CsKCd2As2 in P4mm
functional: r2SCAN
theoretical smallest direct gap: 0.656 eV

K2SF4Cl2 in I4/m
functional: GW (G0W0 from r2SCAN)
theoretical smallest direct gap: 4.451 eV

TeO3 in R-3c, -4.5% biaxial strain in the (11-20) plane
functional: r2SCAN0+SOC
theoretical smallest direct gap: 4.710 eV

orthorhombic Sc3GaN4 (scandium gallium nitride) in Cmmm
functional: WC
theoretical smallest direct gap: 0.448 eV

trigonal Cs2KCl3 (cesium potassium chloride) in P-3m1, on the lattice of Cs2KBr3
functional: LDA
theoretical smallest direct gap: 4.122 eV

monoclinic TlSbF6 in C2/m
functional: LDA
theoretical smallest direct gap: 4.253 eV

BaTiNb2O8 in P-3m1
functional: HSE06
theoretical smallest direct gap: 4.538 eV

tetragonal Cu2BeSiS4 in I-42m
functional: LDA
theoretical smallest direct gap: 1.610 eV

hexagonal LaLuO3 (lanthanum lutetium oxide) in P-6m2
functional: TASK
theoretical smallest direct gap: 3.609 eV
lab value: LaLuO3 (perovskite, Pnma): optical gap 5.6 eV

InGaTe3 in Cmc21, +1.5% uniaxial strain along [100]
functional: HSE06+D3(BJ)
theoretical smallest direct gap: 1.067 eV
elastic strain energy: 1.304 meV atom⁻¹
σ_uniaxial (tensile > 0): 0.896 GPa

MgCaS2 in R-3m
functional: HSE06
theoretical smallest direct gap: 4.680 eV

NaCl-type BaO, +4.5% shear strain between [001] and [110]
functional: HSE06
theoretical smallest direct gap: 3.328 eV
elastic strain energy: 4.814 meV atom⁻¹
shear stress τ: 1.676 GPa
lab value: unstrained BaO (NaCl type, Fm-3m): smallest direct gap 3.98 eV (single crystal, 2 K, direct gap at X point)

rhombohedral BiCaBaPO6 in R3
functional: PBEsol
theoretical smallest direct gap: 2.935 eV

trigonal Mo4Se5Te3 in P3m1
functional: optB86b-vdW
theoretical smallest direct gap: 0.568 eV

monoclinic Zn4MgSe4Te in Cm
functional: HSE06
theoretical smallest direct gap: 2.175 eV

monoclinic Sb2TlO4F in C2/m
functional: HSE06
theoretical smallest direct gap: 2.102 eV

orthorhombic Ca4SSe3 in Cmmm, -1.2% biaxial strain in the (001) plane
functional: r2SCAN
theoretical smallest direct gap: 2.467 eV

tetragonal ScGaAl2N4 (scandium gallium aluminum nitride) in P-42m, +0.5% biaxial strain in the (001) plane
functional: HSE06
theoretical smallest direct gap: 4.649 eV

CdIn2HfO6 in R3, on the lattice of CdIn2GeO6
functional: HSE06
theoretical smallest direct gap: 4.151 eV

CsLaSeTe in R3m
functional: HSE06
theoretical smallest direct gap: 2.892 eV
harmonic average of the effective mass of holes over crystal directions: 0.545 m_e

Cd2GaPN4 in Pmn21, on the lattice of Cd2InPN4
functional: SOGGA11-X
theoretical smallest direct gap: 3.560 eV

tetragonal PNO in P-4
functional: HSE06
theoretical smallest direct gap: 6.142 eV

orthorhombic Sc2Se2Te in Immm
functional: WC
theoretical smallest direct gap: 1.190 eV

rock-salt SrO in Fm-3m, +2.4% shear strain between [001] and [110]
functional: HSE06
theoretical smallest direct gap: 4.838 eV
lab value: SrO (Fm-3m): smallest direct gap 5.79 eV (at X, at an unstated temperature, by optical measurements, on a single crystal)